Simulation summary

Task: estimate the HSE06@PBE result for SnWO5 in Pm (-0.75% biaxial strain in the (001) plane).
Answer: theoretical Eg (direct) 2.763 eV

Task: estimate the DFT (PBE) result for SnSi4 in C2 (on the lattice of GeSi4).
Answer: theoretical Eg (direct) 1.134 eV

When unstrained CaSe (Fm-3m) is measured, the smallest direct gap is 4.9 eV.
Q: What does WC give for rock-salt CaSe in Fm-3m (+3.38% shear strain between [001] and [110])?
A: The theoretical Eg (direct) is 2.753 eV.

As measured, unstrained SiC (3C, F-43m) has a smallest direct gap of 6.0 eV (298 K).
Task: estimate the DFT (PBEsol) result for 27R-SiC (biaxially strained by +3% in the (0001) plane).
Answer: theoretical Eg (direct) 2.974 eV

Q: What does GLLB-SC give for α-LiIO3 (biaxially strained by +1% in the (0001) plane)?
A: The theoretical Eg (direct) is 6.136 eV.

When unstrained HfSe2 (1T, P-3m1) is measured, the smallest direct gap is 2.02 eV (reflectivity).
Task: estimate the GW (G0W0 from PBE) result for CdI2-type HfSe2 ([11-20], [0001] shear strain component = +3%).
Answer: theoretical Eg (direct) 2.060 eV

In experiments on unstrained ScN (rock-salt, Fm-3m), the smallest direct gap is 2.1 eV.
Task: estimate the revPBE+D3(BJ)-ATM result for h-ScN in P63/mmc (-3% uniaxial strain along [0001]).
Answer: theoretical Eg (direct) 1.186 eV

Task: estimate the DFT (PBE) result for Zn5HgSeTe5 in #156.
Answer: theoretical Eg (direct) 0.155 eV

Q: What does DFT (PBEsol) give for Sc3AlO6 in R-3 (on the lattice of AlIn3O6)?
A: The theoretical Eg (direct) is 3.976 eV.

Task: estimate the DFT (PBEsol) result for Au3CsAsCl in #156.
Answer: theoretical Eg (direct) 0.759 eV

Q: What does DFT (PBE) give for SnSi2C3 in #156?
A: The theoretical Eg (direct) is 1.612 eV.

As measured, unstrained CdSe (sphalerite, F-43m) has a band gap of 1.7 eV (300 K, direct).
Q: What does PBEsol0 give for sphalerite-type CdSe (biaxially strained by +2% in the (001) plane)?
A: The theoretical Eg (direct) is 1.718 eV.

Q: What does hybrid DFT (HSE06) give for AlBAs2 in #160?
A: The theoretical Eg (direct) is 1.357 eV.

Q: What does DFT (PBEsol) give for CrMoO6 in #38 (biaxially strained by +0.75% in the (001) plane)?
A: The theoretical Eg (direct) is 1.971 eV.

Q: What does DFT (PBE) give for AlB3N3P in Cm (+3% biaxial strain in the (001) plane)?
A: The theoretical Eg (direct) is 1.657 eV.

Task: estimate the HSEsol result for a two-dimensional crystal of GeSb2Se2Te2 (in-plane εxx = εyy = +3.6%).
Answer: theoretical Eg (direct) 0.666 eV

When ZnCu2SiTe4 (I-42m) is measured, the band gap is 1.47 eV (stannite, 300 K, direct).
Q: What does PBE+D3 give for ZnCu2SiTe4 in #121?
A: The theoretical Eg (direct) is 0.422 eV.

Experimentally, MgGeP2 (sphalerite, F-43m) has a band gap of 2.0 eV.
Q: What does HSE06@PBE give for chalcopyrite MgGeP2?
A: The theoretical Eg (direct) is 2.151 eV.

Q: What does DFT (r2SCAN) give for AlScN2 in #166?
A: The theoretical Eg (direct) is 3.068 eV.

Q: What does DFT (PBEsol) give for SbB3O6 in #5?
A: The theoretical Eg (direct) is 4.278 eV.

Task: estimate the hybrid DFT (HSE06) result for GaBAs2 in #115 (constrained to the GaBP2 lattice).
Answer: theoretical Eg (direct) 1.070 eV

As measured, GaAs (F-43m) has a band gap of 1.42 eV (zincblende, 300 K, spectroscopic ellipsometry).
Q: What does HSE06@PBE give for GaAs?
A: The theoretical Eg (direct) is 1.242 eV.

Q: What does PBE+D3(BJ) give for SiS2 in P21/c?
A: The theoretical Eg (direct) is 3.115 eV.

Task: estimate the HSE03 result for TiK2F6 in #164.
Answer: theoretical Eg (direct) 6.711 eV